Calculated properties

Calculations on cubic perovskite CsCdBr3 (Pm-3m) with DD-r2SCANH with spin-orbit coupling yield a DD-r²SCANH direct–fundamental gap difference E_g,dir − E_g of 0.40 eV.
With r2SCAN, we obtain for ZnBaSi (I4_1md) a crystal density of 4.81 g/cm³, an E_compound − E_competing phases of 92 meV/atom, an E_coh per atom of 3.10 eV per atom and a DOS at E_F of 0.13 per eV per atom.
With r2SCAN, we obtain for ZrLi2P2 (P-3m1) a crystal density of 3.25 g/cm³, an E_compound − E_competing phases of -26 meV/atom, an E_coh per atom of 4.21 eV per atom and a DOS at E_F of 0.032 per eV per atom.
Calculations on RbCu2FeS3 (Pmm2) with r2SCAN+rVV10 yield a magnetization M of 0.0 Bohr magnetons per atom.
Calculations on CuNa2KC4 (R-3m) with r2SCAN yield a crystal density of 2.02 g/cm³ and an E_coh per atom of 4.46 eV per atom.
Calculations on LiKCs2Br4 (P2_12_12) with r2SCAN+rVV10 yield a computed lowest direct bandgap of 5.01 eV.
Calculations on MoRh2O6 (P2) with r2SCAN yield an enthalpy of formation of -1.4 eV per atom.
Calculations on ZrTh2O6 (Immm) with HSE06 yield a computed bandgap of 5.2 eV.
Calculations on Zn2CaAs2 (P-3m1) with evGW0 yield a computed bandgap of 1.4 eV.
Calculations on ScHSe (P-6m2) with derived from diffusion Monte Carlo on cohesion (with LDA's fixed nodes, against r2SCAN) yield a decrease in cohesive energy E_coh with diffusion Monte Carlo (DMC) of 0.06 eV per atom.
Calculations on VCa2O4 (I4/mmm) with r2SCAN yield a computed bandgap of 0.0 eV.
Calculations on Co2MoB4 (Immm) with PBE yield a B_0 of 306 GPa.
With r2SCAN, we obtain for PtLa2H4O2 (Cmce) an enthalpy of formation of -1.8 eV per atom.
With r2SCAN+rVV10, we obtain for Co2Cs3O5 (Ama2) a largest local moment of 2.77 μB, a net magnetization of 0.06 T and a magnetic energy difference ΔE = E_other − E_FM (lowest-energy other order) of -344 meV per magnetic atom.
With r2SCAN, we obtain for barium calcium carbonate (P6_3/m) a clamped-ion permittivity ε_∞ computed with the r2SCAN functional of 2.62.
With r2SCAN, we obtain for Ag2K3O4 (Cmcm) a largest local moment of 0.37 μB, a net magnetization of 0.00 T and a magnetic energy difference ΔE = E_other − E_FM (lowest-energy other order) of -21 meV per magnetic atom.
With PBE, we obtain for Cs2LiNbS4 (P-1) a magnetization M of 0.0 Bohr magnetons per atom.
With r2SCANh, we obtain for Ta3Hf4In3O20 (P-1) a computed bandgap of 4.6 eV.
With PBE, we obtain for BeCoFeP (P4/nmm) a crystal density of 6.92 g/cm³, an E_coh per atom of 4.75 eV per atom and a DOS at E_F of 0.28 per eV per atom.
Calculations on W2ZnO6 (P4_2/mnm) with r2SCAN yield a shear elastic modulus of 110 GPa and a Young's modulus (Y) of 284 GPa.
Calculations on TaFeKN3 (Cc) with r2SCAN+rVV10 yield a spin polarisation of the current along its most favourable direction of 0.0 %, a largest altermagnetic band splitting of 0.00 eV, an average AM spin splitting of 0.000 eV and an E(lowest non-altermagnetic order) − E(lowest altermagnetic order) of -0.8 meV per magnetic atom.
Calculations on Hg-1201 (P4/mmm) with r2SCAN yield a crystal density of 6.88 g/cm³, an E_compound − E_competing phases of -6 meV/atom and an E_coh per atom of 4.30 eV per atom.
With PBE, we obtain for Li2Mo3S4 (P1) an enthalpy of formation of -0.9 eV per atom.
With PBE, we obtain for AlB2-type TaB2 (P6/mmm) a shear elastic modulus of 196 GPa and a Young's modulus (Y) of 484 GPa. Experiment gives it a shear modulus of 228 GPa (powder) and a Young's modulus of 551 GPa (powder).